Within LDA, the (110) surface of ZrGeTe4 (Cmc21) (11.5 Å film) is found to have an ionization potential of 4.9 eV. ZrTiN2 (R-3m) was studied in PBE, where its formation energy equals -1.7 eV/atom. the 3R-CuRhO$_{2}$ (11$\bar{2}$0) surface (9.2 Å thick layer) was studied in r²SCAN, where its mean distance to the nearest neighbour equals 1.873 Å, its distance between the film's outermost nuclei equals 7.573 Å and its shortest distance between two atoms equals 1.809 Å. Within HSE06, the Ge$_{5}$Si (11$\bar{2}$0) surface (#156) (6.1 Å layer with hydrogen surface passivation) is found to have an ionization potential of 5.1 eV. A free-standing 2D crystal of Ge$_{2}$SSe (#26) (4-layer) was studied in HSE06@PBE (remark: doubtful), where its ionization potential equals 4.5 eV. As measured, Ge2SSe (alloy, Pnma) has an ionisation energy of 5.6 eV (XPS). the zinc blende cadmium monoxide (110) surface (5.5 Å thick layer) was studied in PBE, where its mean distance to the nearest neighbour equals 2.142 Å, its distance between the film's outermost nuclei equals 3.645 Å and its shortest distance between two atoms equals 2.105 Å. Within LDA, neutral antisite indium on the aluminum sublattice ($\mathrm{In_{Al}}$) (site 1 of 2) in Al$_{2}$InGaO$_{6}$ (#146) (supercell size: 40 atoms, reference: pure elements) (remark: doubtful: it includes the strain energy of another functional's geometry) is found to have a formation energy of 4.9 eV. Within r²SCAN+rVV10, Al$_{3}$GaTe$_{2}$SeS (#156) is found to have an electron effective mass of 0.45 m_e. Within PBE, KMgZn3AsO3 (Amm2) is found to have a mean distance from Mg to its 2 nearest neighbours of 1.939 Å. Within r²SCAN+D3(BJ), N substituting for O (site 5 of 6) in MgSnO2 (Cm) (1 in 16) is found to have a lattice constant a of 11.75 Å, a lattice constant b of 7.938 Å, a lattice constant c of 5.777 Å, a mean distance from the doped site to its 4 nearest neighbours of 2.155 Å and a change in volume per atom of -0.872 %. MoPb$_{2}$ (#180) was studied in PBEsol, where its formation energy equals 0.7 eV/atom. BaSrH3NO6 (P-6) was studied in PBE+D3, where its volume equals 12 Å³/atom. InB$_{3}$N$_{4}$ (#215) was studied in PET-MAD-S 1.6 (machine-learned potential), where its bulk modulus equals 288 GPa. Within r²SCAN, the (110) surface of TaC (F-43m) (6.8 Å film) is found to have an ionization potential of 4.3 eV. Within PBE, the hcp lutecium (0001) surface (8.2 Å thick layer) is found to have a work function of 3.3 eV. In the lab, Lu (P63/mmc) shows a work function of 3.3 eV (experimental value quoted from Michaelson's 1977 compilation). Within PBEsol+D3(BJ), GeSi$_{3}$ (#166) is found to have a density of states within about 0.4 eV of the Fermi level of 0.460 states/eV per atom. Within PBEsol, a neutral missing beryllium atom ($\mathrm{v_{Be}}$) in BeZn$_{3}$O$_{4}$ (#121) (supercell size: 32 atoms) (remark: doubtful: the moment doesn't fit the electron count, so bands are partly filled on this k-mesh) is found to have a net spin moment of the cell of 1.854 μB and a largest spin moment on one atom of 0.269 μB. Within PBE, the (10$\bar{1}$0) face of breithauptite (nickel monoantimonide) (6.9 Å thick layer) is found to have a mean distance to the nearest neighbour of 2.540 Å, a distance between the film's outermost nuclei of 5.537 Å and a shortest distance between two atoms of 2.496 Å. Within PET-MAD-S 1.6 (machine-learned potential), InGa$_{3}$Sb$_{4}$ (#215) is found to have a longitudinal speed of sound in a polycrystal of 3.801 km/s, a transverse speed of sound in a polycrystal of 2.156 km/s and an elastic Debye temperature of 228.6 K. Neutral antisite lithium on the antimony sublattice ($\mathrm{Li_{Sb}}$) in LiPd$_{2}$Sb (#225) (supercell size: 32 atoms) was studied in LDA, where its density of states within about 0.4 eV of the Fermi level equals 0.415 states/eV per atom. the VNiSi (110) surface (#216) (9.6 Å thick layer) was studied in AM05 (remark: doubtful), where its density of states within about 0.2 eV of the Fermi level equals 0.765 states/eV per atom. Within r²SCAN, monoclinic trinickel tetraselenide is found to have a lattice constant a of 12.08 Å, a lattice constant b of 3.625 Å, a lattice constant c of 6.145 Å, a density of 7.021 g/cm³, a mean distance to the nearest neighbour of 2.412 Å and a β of the conventional cell of 120.1 °. When Ni3Se4 (C2/m) is measured, a = 12.15 Å (powder, diffraction, on the paper's own axes) and the density is 6.96 g/cm³ (wilkmanite, X-ray density). Within HSE06@PBE, the In$_{2}$PAs (11$\bar{2}$0) surface (#156) (4.2 Å thick layer) is found to have an electron affinity of 3.3 eV. Within PET-MAD-S 1.6 (machine-learned potential), Al$_{5}$InP$_{2}$As$_{3}$Sb (#8) is found to have a shear modulus (Hill average) of 36.70 GPa, a Young's modulus (Hill average) of 92.59 GPa, a highest zone-centre vibration of the computed cell of 412.6 cm⁻¹, an energy of mixing from In6P2As3Sb and Al6P2As3Sb in the Cm structure of 17.07 meV/atom, a Poisson's ratio (Hill average) of 0.262 and a Vickers hardness (empirical estimate) of 5.541 GPa.